crystal  space group  case  method  remark  result  experiment
Ag2ZnSiTe4  No. 121  -  r2SCAN+D3(BJ)-ATM  -  formation energy -0.18 eV per atom  -
CdI2-type silicon(IV) sulfide  -  uniaxially strained by -0.5% along [11-20]  HSE06+D3(BJ)  -  calculated smallest direct gap 2.883 eV  -
MgHfGeO5  No. 36  -  DFT (PBEsol)  -  bulk modulus 157 GPa  -
NaLaHfSnO6  No. 146  -  SevenNet-l3i5 (machine-learned potential)  -  volume 13.4 Å³ per atom  -
In5As3Sb2  No. 119  -  DFT (PBEsol)  -  calculated band gap 0.00 eV  InAs0.6Sb0.4 (random alloy without CuPt ordering, F-43m): band gap = 0.12 eV (film, 13 K, photoluminescence)
Sc2CuAl3  P-6m2  -  DFT (PBEsol)  doubtful  Drude plasma energy (along c) 4.592 eV  -
ZrTiCo2Cu2In2  P-4m2  -  r2SCAN meta-GGA  without LO-TO splitting  highest zone-center phonon 237 cm⁻¹  -
Ag2CdSiS4  No. 121  -  r2SCAN meta-GGA  -  hole mass (harmonic mean over directions) 0.973 m_e  -